Relaxed structures from a DFT study of Se on O's site in Sc2O3 (Ia-3)

They can include metastable forms and reference structures, such as a clean host or a free molecule. Learned potentials proposed many of the starting structures, and made any amorphous part.

A periodic cell (O95Sc64Se, charge +1, atomic moments summing to 0.8 μB), relaxed in r2SCAN:
160
Lattice="-9.8336 -9.8336 0 -9.8336 0 -9.8336 0 -9.8336 -9.8336" pbc="T T T"
O -11.215 -11.114 -18.77
O -13.821 -13.351 -18.384
O -16.044 -15.691 -18.287
Sc -11.983 -9.847 -17.268
Sc -12.654 -14.743 -17.203
Sc -14.762 -12.28 -16.87
Sc -9.809 -7.399 -16.893
O -16.034 -13.798 -16.152
O -13.485 -10.766 -16.153
O -8.486 -8.909 -16.229
O -15.565 -18.342 -16.12
O -10.846 -11.313 -16.111
O -13.831 -16.137 -16.041
O -18.193 -16.002 -15.801
O -11.25 -8.61 -15.777
O -13.36 -13.454 -15.701
Sc -16.96 -17.428 -14.998
Sc -9.849 -10.021 -14.965
Sc -12.3 -16.857 -14.751
Sc -19.619 -14.761 -14.75
Sc -17.2 -12.643 -14.751
Sc -14.723 -14.715 -14.745
Sc -9.842 -14.733 -14.75
Sc -12.331 -11.949 -14.748
O -13.376 -18.388 -13.814
O -16.093 -16.009 -13.84
O -11.235 -13.451 -13.812
O -8.428 -11.064 -13.812
O -13.351 -8.556 -13.81
Se -9.187 -7.977 -13.624
O -10.768 -16.136 -13.472
O -15.688 -13.351 -13.457
O -13.814 -11.226 -13.46
O -13.452 -15.692 -13.353
O -18.366 -13.832 -13.354
O -8.546 -13.778 -13.353
O -11.113 -10.766 -13.418
O -6.267 -8.864 -13.427
O -10.787 -6.32 -13.342
Sc -14.749 -17.209 -12.651
Sc -9.844 -12.274 -12.644
Sc -16.856 -14.758 -12.282
Sc -11.935 -14.747 -12.297
Sc -12.619 -9.832 -12.3
Sc -2.806 -9.837 -12.296
Sc -11.967 -4.882 -12.257
Sc -7.687 -9.853 -12.235
Sc -9.831 -17.207 -11.958
Sc -14.74 -12.299 -11.941
Sc -4.917 -12.294 -11.941
Sc -9.923 -7.264 -11.466
O -11.122 -18.724 -11.25
O -8.542 -15.688 -11.25
O -13.457 -13.822 -11.222
O -16.03 -10.782 -11.239
O -6.207 -10.758 -11.238
O -10.77 -13.34 -11.124
O -18.715 -11.236 -11.132
O -8.892 -11.213 -11.118
O -11.165 -8.899 -11.13
O -13.822 -8.448 -11.125
O -3.986 -8.441 -11.135
O -5.861 -6.32 -11.125
O -8.54 -5.772 -11.11
O -10.782 -3.495 -11.109
O -11.227 -16.033 -10.785
O -16.133 -13.473 -10.772
O -6.317 -13.45 -10.772
O -13.336 -11.131 -10.783
O -3.537 -11.114 -10.771
O -8.443 -8.54 -10.704
O -11.323 -6.109 -10.624
Sc -7.377 -16.863 -9.856
Sc -9.833 -14.755 -9.85
Sc -17.193 -11.946 -9.852
Sc -14.745 -9.854 -9.857
Sc -2.453 -7.719 -9.857
Sc -14.734 -14.754 -9.831
Sc -4.931 -14.74 -9.836
Sc -12.292 -12.655 -9.828
Sc -7.383 -11.942 -9.821
Sc -9.851 -9.872 -9.785
Sc -4.916 -9.819 -9.832
Sc -12.36 -7.753 -9.777
Sc -7.343 -6.995 -9.784
Sc -9.83 -4.826 -9.76
Sc -12.306 -2.789 -9.828
O -8.454 -13.448 -8.915
O -11.237 -11.139 -8.869
O -16.131 -8.55 -8.93
O -6.303 -8.537 -8.884
O -13.384 -6.2 -8.883
O -3.513 -6.213 -8.888
O -8.416 -3.618 -8.869
O -8.9 -16.144 -8.582
O -15.664 -11.256 -8.565
O -5.865 -11.219 -8.556
O -0.94 -8.437 -8.579
O -13.799 -13.38 -8.537
O -3.638 -8.893 -8.463
O -10.775 -8.437 -8.526
O -8.907 -6.298 -8.521
O -8.533 -0.944 -8.463
O -11.114 -13.833 -8.434
O -8.551 -10.786 -8.419
O -13.464 -8.917 -8.438
O -6.191 -5.848 -8.418
O -11.133 -3.941 -8.412
Sc -14.733 -7.368 -7.773
Sc -9.818 -2.458 -7.756
Sc -9.844 -12.307 -7.711
Sc -4.904 -7.378 -7.715
Sc -7.71 -14.715 -7.424
Sc -16.818 -9.867 -7.425
Sc -7.03 -9.825 -7.367
Sc -2.782 -4.94 -7.364
Sc -11.942 -9.842 -7.348
Sc -7.716 -4.916 -7.342
Sc -9.841 -7.368 -7.008
Sc -4.902 -2.484 -7.025
O -13.452 -10.801 -6.302
O -8.548 -8.887 -6.309
O -1.251 -5.894 -6.263
O -11.135 -5.846 -6.309
O -6.194 -3.989 -6.291
O -8.9 -13.361 -6.195
O -10.768 -11.232 -6.193
O -5.855 -8.435 -6.201
O -3.947 -6.336 -6.191
O -8.884 -3.495 -6.199
O -6.32 -11.116 -5.857
O -3.505 -3.65 -5.855
O -6.302 -1.306 -5.869
O -11.233 -8.547 -5.841
O -8.445 -6.192 -5.837
Sc -12.276 -11.964 -4.913
Sc -9.83 -9.837 -4.912
Sc -4.924 -9.833 -4.916
Sc -7.376 -7.722 -4.912
Sc -2.45 -7.072 -4.92
Sc -4.897 -4.928 -4.909
Sc -7.356 -2.806 -4.911
Sc -4.906 -0.042 -4.914
O -8.439 -11.131 -3.982
O -6.3 -6.203 -3.98
O -1.373 -3.664 -3.978
O -8.894 -8.446 -3.635
O -5.844 -3.524 -3.626
O -3.972 -1.41 -3.625
O -11.12 -10.791 -3.519
O -6.204 -8.89 -3.523
O -3.602 -5.866 -3.521
Sc -9.823 -12.298 -2.81
Sc -4.914 -7.377 -2.809
Sc -7.72 -9.839 -2.468
Sc -7.024 -4.913 -2.466
O -3.642 -3.963 -1.396
O -5.847 -6.298 -1.296
O -8.435 -8.547 -0.958
Sc -9.825 -9.829 -0.023

A periodic cell (O95Sc64Se, charge +3, atomic moments summing to 0.7 μB), relaxed in r2SCAN:
160
Lattice="-9.8336 -9.8336 0 -9.8336 0 -9.8336 0 -9.8336 -9.8336" pbc="T T T"
O -11.244 -11.134 -18.75
O -13.83 -13.34 -18.365
O -16.047 -15.669 -18.256
Sc -12.67 -14.736 -17.193
Sc -11.97 -9.846 -17.236
Sc -9.839 -7.331 -16.865
Sc -14.77 -12.266 -16.849
O -8.432 -8.813 -16.154
O -15.598 -18.267 -16.09
O -16.042 -13.785 -16.126
O -10.807 -11.29 -16.09
O -13.466 -10.757 -16.129
O -13.836 -16.107 -16.031
O -11.291 -8.48 -15.779
O -18.279 -16.012 -15.678
O -13.35 -13.432 -15.668
Sc -8.949 -10.681 -15.59
Sc -17.015 -17.441 -14.94
Sc -12.318 -11.947 -14.761
Sc -12.329 -16.853 -14.741
Sc -14.746 -14.697 -14.725
Sc -9.869 -14.742 -14.746
Sc -17.224 -12.605 -14.731
Sc -4.962 -9.86 -14.729
Se -10.371 -9.251 -13.928
O -13.459 -18.38 -13.813
O -16.139 -15.991 -13.822
O -11.212 -13.412 -13.778
O -13.395 -8.525 -13.808
O -8.335 -11.251 -13.737
O -10.795 -16.12 -13.462
O -10.703 -6.302 -13.454
O -15.702 -13.325 -13.444
O -13.77 -11.209 -13.447
O -6.423 -8.831 -13.433
O -13.482 -15.69 -13.332
O -8.525 -13.89 -13.345
O -18.397 -13.778 -13.34
O -11.065 -10.777 -13.189
Sc -14.787 -17.182 -12.633
Sc -9.763 -12.406 -12.576
Sc -16.888 -14.718 -12.288
Sc -11.961 -14.749 -12.272
Sc -2.842 -9.82 -12.282
Sc -11.949 -4.883 -12.295
Sc -7.668 -9.957 -12.222
Sc -12.728 -9.783 -12.231
Sc -9.852 -17.195 -11.931
Sc -14.756 -12.282 -11.936
Sc -4.908 -12.308 -11.914
Sc -9.967 -7.322 -11.851
O -11.143 -18.725 -11.209
O -8.556 -15.683 -11.202
O -13.475 -13.798 -11.216
O -16.048 -10.768 -11.219
O -6.198 -10.775 -11.213
O -8.582 -5.863 -11.243
O -10.779 -13.368 -11.097
O -8.888 -11.259 -11.083
O -18.738 -11.22 -11.052
O -11.18 -8.905 -11.141
O -13.832 -8.424 -11.108
O -4.015 -8.428 -11.123
O -5.889 -6.289 -11.128
O -10.784 -3.521 -11.116
O -8.474 -8.544 -10.954
O -11.247 -16.033 -10.763
O -6.317 -13.456 -10.751
O -16.165 -13.445 -10.759
O -13.369 -11.111 -10.762
O -3.541 -11.117 -10.77
O -11.26 -6.206 -10.766
Sc -14.738 -9.831 -9.858
Sc -7.393 -7.031 -9.862
Sc -9.838 -4.931 -9.855
Sc -7.395 -16.83 -9.827
Sc -9.858 -14.754 -9.805
Sc -4.929 -14.735 -9.816
Sc -12.305 -12.635 -9.818
Sc -7.381 -11.959 -9.775
Sc -17.21 -11.947 -9.826
Sc -9.857 -9.848 -9.81
Sc -4.921 -9.821 -9.807
Sc -0.026 -9.804 -9.817
Sc -12.308 -7.733 -9.784
Sc -2.483 -7.712 -9.833
Sc -4.927 -4.915 -9.835
Sc -12.329 -2.813 -9.849
O -16.1 -8.5 -8.954
O -8.462 -13.454 -8.875
O -11.244 -11.11 -8.884
O -6.351 -8.54 -8.912
O -13.353 -6.184 -8.889
O -3.549 -6.197 -8.89
O -8.47 -3.637 -8.906
O -15.686 -11.208 -8.559
O -8.905 -6.319 -8.558
O -8.903 -16.128 -8.525
O -13.838 -13.347 -8.536
O -5.87 -11.21 -8.527
O -10.772 -8.442 -8.518
O -0.956 -8.429 -8.532
O -6.235 -5.85 -8.451
O -11.163 -4.035 -8.484
O -11.144 -13.799 -8.428
O -8.566 -10.759 -8.421
O -13.467 -8.89 -8.435
O -3.65 -8.891 -8.438
O -8.586 -0.932 -8.218
Sc -14.708 -7.321 -7.764
Sc -9.926 -2.564 -7.843
Sc -9.862 -12.277 -7.703
Sc -4.942 -7.367 -7.721
Sc -16.728 -9.756 -7.507
Sc -7.727 -14.707 -7.367
Sc -7.053 -9.811 -7.356
Sc -7.728 -4.916 -7.392
Sc -2.817 -4.914 -7.374
Sc -11.968 -9.826 -7.349
Sc -9.853 -7.36 -7.013
Sc -4.939 -2.482 -7.034
O -13.549 -10.771 -6.296
O -8.573 -8.866 -6.29
O -11.145 -5.83 -6.297
O -1.29 -5.833 -6.295
O -6.19 -4.013 -6.298
O -8.899 -13.324 -6.191
O -10.818 -11.214 -6.188
O -5.879 -8.42 -6.201
O -3.971 -6.321 -6.2
O -8.884 -3.339 -6.171
O -8.455 -6.144 -5.86
O -3.536 -3.625 -5.858
O -6.528 -1.265 -5.872
O -6.327 -11.096 -5.842
O -11.262 -8.529 -5.836
Sc -9.838 -14.702 -4.913
Sc -12.322 -11.935 -4.906
Sc -9.86 -9.814 -4.894
Sc -4.937 -9.812 -4.914
Sc -7.399 -7.707 -4.903
Sc -2.478 -6.995 -4.9
Sc -4.878 -4.955 -4.912
Sc -7.262 -2.982 -4.837
O -6.306 -6.208 -3.97
O -1.415 -3.612 -3.968
O -8.468 -11.097 -3.943
O -8.914 -8.42 -3.608
O -5.79 -3.586 -3.585
O -4.037 -1.384 -3.62
O -11.161 -10.759 -3.51
O -6.228 -8.887 -3.512
O -3.607 -5.859 -3.516
Sc -9.855 -12.263 -2.785
Sc -4.94 -7.369 -2.806
Sc -7.74 -9.814 -2.436
Sc -7.005 -4.958 -2.413
O -3.634 -3.982 -1.386
O -5.856 -6.308 -1.268
O -8.462 -8.534 -0.902

A periodic cell (O95Sc64Se, charge +6), relaxed in r2SCAN:
160
Lattice="-9.8336 -9.8336 0 -9.8336 0 -9.8336 0 -9.8336 -9.8336" pbc="T T T"
O -11.243 -11.139 -18.784
O -13.817 -13.344 -18.392
O -16.032 -15.665 -18.269
Sc -11.992 -9.915 -17.31
Sc -12.657 -14.759 -17.214
Sc -14.78 -12.299 -16.899
Sc -9.748 -7.334 -16.879
O -15.588 -18.262 -16.092
O -16.036 -13.782 -16.139
O -10.851 -11.305 -16.135
O -13.49 -10.75 -16.129
O -13.812 -16.119 -16.047
O -8.458 -8.843 -16.033
O -18.242 -16.011 -15.699
O -13.361 -13.448 -15.713
Sc -8.981 -10.751 -15.691
O -11.144 -8.64 -15.577
Sc -16.981 -17.439 -14.926
Sc -9.861 -14.719 -14.754
Sc -12.364 -11.978 -14.81
Sc -12.298 -16.849 -14.75
Sc -14.732 -14.716 -14.743
Sc -17.223 -12.624 -14.732
Sc -4.918 -9.85 -14.732
Se -10.933 -8.983 -13.884
O -13.415 -18.376 -13.814
O -16.118 -15.987 -13.819
O -11.214 -13.36 -13.783
O -8.448 -11.103 -13.794
O -12.62 -8.556 -13.674
O -10.759 -16.093 -13.471
O -15.685 -13.324 -13.458
O -11.147 -10.648 -13.501
O -10.661 -6.394 -13.504
O -13.457 -15.681 -13.352
O -18.38 -13.791 -13.354
O -13.781 -11.164 -13.412
O -6.38 -8.821 -13.43
O -8.527 -13.802 -13.335
Sc -14.748 -17.179 -12.632
Sc -9.771 -12.356 -12.611
Sc -16.856 -14.719 -12.297
Sc -11.95 -14.739 -12.279
Sc -2.802 -9.818 -12.289
Sc -11.938 -4.87 -12.288
Sc -7.622 -9.946 -12.236
Sc -12.763 -9.974 -12.022
Sc -9.829 -17.187 -11.944
Sc -14.789 -12.321 -11.919
Sc -4.881 -12.297 -11.932
Sc -9.885 -7.241 -11.81
O -11.124 -8.945 -11.287
O -11.109 -18.717 -11.186
O -8.545 -15.674 -11.207
O -13.469 -13.807 -11.214
O -16.044 -10.768 -11.211
O -6.178 -10.786 -11.231
O -13.826 -8.487 -11.153
O -8.554 -5.824 -11.233
O -10.768 -13.336 -11.113
O -8.875 -11.242 -11.121
O -3.98 -8.425 -11.122
O -5.872 -6.289 -11.129
O -10.773 -3.527 -11.136
O -18.724 -11.204 -11.044
O -8.445 -8.522 -11.005
O -11.229 -16.024 -10.767
O -6.299 -13.453 -10.761
O -16.167 -13.446 -10.754
O -3.525 -11.119 -10.783
O -11.237 -6.208 -10.781
O -13.432 -11.184 -10.641
Sc -7.363 -7.019 -9.858
Sc -12.323 -2.822 -9.883
Sc -9.834 -19.624 -9.817
Sc -7.396 -16.827 -9.826
Sc -9.843 -14.739 -9.827
Sc -4.925 -14.718 -9.811
Sc -12.286 -12.674 -9.792
Sc -17.204 -11.95 -9.822
Sc -7.369 -11.961 -9.799
Sc -9.82 -9.851 -9.827
Sc -14.791 -9.829 -9.808
Sc -4.904 -9.825 -9.833
Sc -12.305 -7.732 -9.806
Sc -2.463 -7.704 -9.831
Sc -9.822 -4.915 -9.842
Sc -4.921 -4.921 -9.84
O -8.449 -13.45 -8.888
O -11.219 -11.105 -8.92
O -16.118 -8.495 -8.932
O -6.34 -8.539 -8.923
O -13.342 -6.198 -8.927
O -3.542 -6.202 -8.894
O -8.468 -3.626 -8.903
O -10.763 -8.425 -8.583
O -8.888 -6.308 -8.568
O -8.892 -16.14 -8.532
O -13.839 -13.357 -8.526
O -15.71 -11.202 -8.533
O -5.867 -11.209 -8.546
O -13.458 -8.884 -8.463
O -11.168 -4.044 -8.51
O -11.127 -13.802 -8.424
O -8.552 -10.748 -8.45
O -3.643 -8.9 -8.444
O -0.963 -8.46 -8.438
O -6.226 -5.847 -8.445
O -8.603 -0.922 -8.151
Sc -9.946 -2.588 -7.871
Sc -14.696 -7.319 -7.768
Sc -9.843 -12.266 -7.716
Sc -4.942 -7.378 -7.748
Sc -16.726 -9.747 -7.468
Sc -7.705 -14.697 -7.385
Sc -11.949 -9.821 -7.369
Sc -7.051 -9.8 -7.395
Sc -7.711 -4.905 -7.397
Sc -2.825 -4.887 -7.421
Sc -9.835 -7.348 -7.031
Sc -4.923 -2.469 -7.028
O -13.518 -10.773 -6.312
O -8.539 -8.843 -6.306
O -1.265 -5.881 -6.343
O -11.12 -5.808 -6.306
O -6.202 -3.984 -6.282
O -8.891 -13.33 -6.2
O -10.791 -11.204 -6.205
O -5.828 -8.444 -6.195
O -4 -6.299 -6.223
O -8.874 -3.265 -6.171
O -6.336 -11.107 -5.858
O -11.23 -8.522 -5.865
O -8.435 -6.118 -5.859
O -3.525 -3.641 -5.852
O -6.499 -1.252 -5.855
Sc -5.027 -9.924 -4.964
Sc -2.487 -6.764 -5.007
Sc -9.777 -14.694 -4.927
Sc -12.292 -11.938 -4.92
Sc -9.827 -9.808 -4.91
Sc -7.37 -7.681 -4.918
Sc -4.926 -4.915 -4.919
Sc -7.253 -2.914 -4.835
O -1.396 -3.658 -3.987
O -8.425 -11.093 -3.937
O -6.308 -6.183 -3.942
O -8.844 -8.411 -3.617
O -5.798 -3.559 -3.592
O -3.999 -1.382 -3.631
O -11.123 -10.768 -3.52
O -6.079 -8.857 -3.508
O -3.605 -5.904 -3.542
Sc -9.83 -12.256 -2.787
Sc -4.976 -7.289 -2.718
Sc -7.703 -9.808 -2.435
Sc -7.03 -4.912 -2.411
O -3.623 -4.002 -1.417
O -5.854 -6.299 -1.264
O -8.44 -8.531 -0.905

A periodic cell (O95Sc64Se, charge +5, atomic moments summing to 0.8 μB), relaxed in r2SCAN with forces of up to 0.11 eV/Å left:
160
Lattice="-9.8336 -9.8336 0 -9.8336 0 -9.8336 0 -9.8336 -9.8336" pbc="T T T"
O -11.25 -11.142 -18.751
O -13.835 -13.343 -18.371
O -16.046 -15.669 -18.256
Sc -11.982 -9.912 -17.276
Sc -12.68 -14.748 -17.198
Sc -14.793 -12.274 -16.861
Sc -9.782 -7.309 -16.874
O -15.592 -18.274 -16.101
O -16.049 -13.783 -16.122
O -10.777 -11.262 -16.102
O -13.471 -10.758 -16.14
O -8.464 -8.847 -16.069
O -13.836 -16.113 -16.031
Sc -8.824 -10.831 -15.759
O -18.263 -16.018 -15.678
O -13.362 -13.44 -15.686
O -11.207 -8.632 -15.444
Sc -16.975 -17.429 -14.938
Sc -12.356 -11.958 -14.803
Sc -12.321 -16.846 -14.739
Sc -14.746 -14.698 -14.723
Sc -9.875 -14.729 -14.743
Sc -17.229 -12.604 -14.727
Sc -4.932 -9.85 -14.72
Se -10.298 -9.252 -14.116
O -13.444 -18.378 -13.802
O -16.126 -15.991 -13.813
O -11.213 -13.354 -13.772
O -8.434 -11.14 -13.777
O -13.375 -8.513 -13.809
O -10.785 -16.089 -13.457
O -13.772 -11.214 -13.453
O -10.701 -6.384 -13.461
O -15.706 -13.323 -13.445
O -11.159 -10.582 -13.448
O -6.41 -8.827 -13.437
O -13.474 -15.681 -13.332
O -18.401 -13.794 -13.345
O -8.529 -13.823 -13.329
Sc -14.768 -17.173 -12.619
Sc -9.774 -12.38 -12.591
Sc -16.877 -14.713 -12.286
Sc -11.963 -14.736 -12.264
Sc -2.825 -9.819 -12.267
Sc -11.949 -4.872 -12.277
Sc -7.618 -9.952 -12.206
Sc -12.777 -9.777 -12.222
Sc -9.853 -17.186 -11.925
Sc -14.759 -12.289 -11.936
Sc -4.895 -12.304 -11.907
Sc -9.943 -7.276 -11.816
O -11.134 -18.719 -11.164
O -8.558 -15.675 -11.2
O -13.473 -13.794 -11.206
O -16.047 -10.768 -11.216
O -6.181 -10.781 -11.205
O -11.158 -8.906 -11.248
O -8.572 -5.845 -11.231
O -10.775 -13.344 -11.101
O -8.885 -11.245 -11.111
O -13.84 -8.42 -11.114
O -4 -8.422 -11.105
O -5.883 -6.285 -11.122
O -10.785 -3.52 -11.112
O -18.741 -11.213 -11.03
O -8.46 -8.536 -10.997
O -11.248 -16.024 -10.751
O -16.163 -13.443 -10.754
O -13.364 -11.11 -10.765
O -3.535 -11.117 -10.763
O -11.252 -6.198 -10.757
O -6.312 -13.454 -10.749
Sc -14.734 -9.835 -9.859
Sc -7.379 -7.024 -9.855
Sc -12.341 -2.824 -9.857
Sc -7.388 -16.823 -9.833
Sc -9.858 -14.737 -9.81
Sc -4.934 -14.734 -9.814
Sc -12.307 -12.633 -9.807
Sc -7.382 -11.96 -9.775
Sc -17.199 -11.948 -9.824
Sc -9.853 -9.85 -9.823
Sc -4.916 -9.819 -9.797
Sc -0.012 -9.795 -9.808
Sc -12.312 -7.735 -9.799
Sc -2.485 -7.705 -9.81
Sc -9.828 -4.926 -9.848
Sc -4.925 -4.912 -9.831
O -16.094 -8.494 -8.963
O -8.459 -13.45 -8.872
O -11.238 -11.105 -8.894
O -6.349 -8.538 -8.913
O -13.349 -6.192 -8.903
O -3.552 -6.199 -8.876
O -8.475 -3.631 -8.902
O -10.769 -8.436 -8.555
O -8.898 -6.314 -8.556
O -8.905 -16.133 -8.52
O -13.835 -13.35 -8.526
O -15.676 -11.194 -8.55
O -5.879 -11.209 -8.528
O -11.174 -4.046 -8.49
O -11.14 -13.804 -8.415
O -8.571 -10.75 -8.438
O -13.463 -8.89 -8.445
O -3.645 -8.895 -8.419
O -0.972 -8.46 -8.414
O -6.235 -5.844 -8.443
O -8.567 -0.934 -8.184
Sc -9.951 -2.595 -7.871
Sc -14.696 -7.317 -7.771
Sc -9.863 -12.271 -7.7
Sc -4.955 -7.367 -7.718
Sc -16.69 -9.736 -7.52
Sc -7.717 -14.695 -7.367
Sc -11.966 -9.823 -7.354
Sc -7.062 -9.806 -7.356
Sc -7.723 -4.912 -7.388
Sc -2.815 -4.92 -7.376
Sc -9.855 -7.353 -7.02
Sc -4.928 -2.482 -7.03
O -13.546 -10.773 -6.294
O -8.577 -8.855 -6.29
O -1.301 -5.936 -6.296
O -11.143 -5.811 -6.29
O -6.197 -4.002 -6.273
O -8.914 -13.339 -6.186
O -10.818 -11.21 -6.187
O -5.883 -8.419 -6.196
O -3.988 -6.317 -6.191
O -8.866 -3.293 -6.177
O -8.463 -6.123 -5.851
O -3.53 -3.632 -5.854
O -6.543 -1.274 -5.871
O -6.332 -11.094 -5.843
O -11.262 -8.521 -5.849
Sc -9.825 -14.712 -4.911
Sc -12.314 -11.939 -4.903
Sc -9.861 -9.81 -4.892
Sc -4.957 -9.814 -4.916
Sc -7.409 -7.697 -4.901
Sc -2.549 -6.938 -4.864
Sc -4.896 -4.942 -4.912
Sc -7.237 -2.972 -4.814
O -6.318 -6.193 -3.963
O -1.41 -3.641 -3.97
O -8.468 -11.099 -3.932
O -8.918 -8.417 -3.6
O -5.788 -3.574 -3.575
O -4.03 -1.379 -3.614
O -11.156 -10.767 -3.501
O -6.224 -8.882 -3.509
O -3.614 -5.842 -3.507
Sc -9.849 -12.264 -2.778
Sc -4.962 -7.36 -2.803
Sc -7.742 -9.813 -2.432
Sc -7.014 -4.946 -2.4
O -3.631 -3.986 -1.389
O -5.861 -6.302 -1.27
O -8.465 -8.528 -0.887

A periodic cell (O47Sc32Se, charge +4), relaxed in r2SCAN with forces of up to 0.18 eV/Å left:
80
Lattice="0 0 -9.8336 0 9.8336 0 9.8336 0 0" pbc="T T T"
Sc 2.421 2.772 -9.81
Sc 4.902 4.902 -9.792
Sc 9.785 4.929 -9.812
Sc 7.346 7.015 -9.794
Sc 2.453 7.717 -9.769
Sc 9.81 9.825 -9.815
O 3.533 1.243 -8.938
O 6.331 3.6 -8.891
O 1.309 6.268 -8.926
O 8.431 8.549 -8.886
O 0.887 3.544 -8.555
O 6.255 0.865 -8.5
O 8.914 1.386 -8.522
O 5.808 6.277 -8.516
O 3.969 8.422 -8.505
O 8.504 5.848 -8.402
O 1.267 8.978 -8.352
O 3.575 3.868 -8.245
Sc 5.03 2.351 -7.879
Sc 9.781 7.388 -7.728
Sc 1.992 5.049 -7.48
Sc 6.979 4.903 -7.366
Sc 2.86 9.796 -7.373
Sc 7.712 9.811 -7.383
Sc 9.768 2.519 -7.023
Sc 4.892 7.329 -7.003
O 4.065 1.395 -6.305
O 8.472 3.928 -6.29
O 6.172 8.877 -6.313
O 3.598 5.644 -6.15
O 0.911 6.355 -6.203
O 8.83 8.394 -6.188
O 5.658 3.555 -6.126
O 1.387 3.694 -5.975
O 1.393 0.867 -5.931
O 6.331 6.232 -5.858
O 3.509 8.486 -5.852
O 8.47 1.247 -5.823
Sc 3.442 3.322 -5.824
Sc 4.915 9.79 -4.972
Sc 7.345 2.755 -4.893
Sc 9.805 4.938 -4.913
Sc 2.422 7.007 -4.88
Sc 7.329 7.712 -4.878
Sc 9.681 9.633 -4.929
Sc 5.124 5.17 -4.65
Se 1.981 1.695 -4.436
O 6.191 1.281 -3.966
O 8.396 6.165 -3.952
O 3.682 3.761 -3.905
O 1.326 8.555 -3.914
O 8.98 3.41 -3.655
O 3.371 0.872 -3.62
O 5.816 8.434 -3.621
O 1.256 5.835 -3.512
O 3.932 6.398 -3.535
O 8.505 8.863 -3.486
O 6.284 3.933 -3.45
Sc 9.791 7.321 -2.758
Sc 4.946 2.515 -2.744
Sc 7.741 4.914 -2.402
Sc 2.776 4.956 -2.377
Sc 6.985 9.827 -2.443
Sc 2.09 9.633 -2.31
Sc 9.774 2.528 -2.019
Sc 4.926 7.369 -2.039
O 8.541 0.94 -1.406
O 1.266 3.984 -1.361
O 6.18 5.808 -1.366
O 3.628 8.868 -1.361
O 5.829 1.38 -1.283
O 8.847 6.302 -1.253
O 3.936 3.516 -1.221
O 0.917 8.371 -1.209
O 1.378 1.272 -1.072
O 8.445 3.61 -0.929
O 6.313 8.53 -0.935
O 3.512 6.195 -0.85
Sc 7.393 2.072 -0.016
Sc 4.933 9.789 -0.001
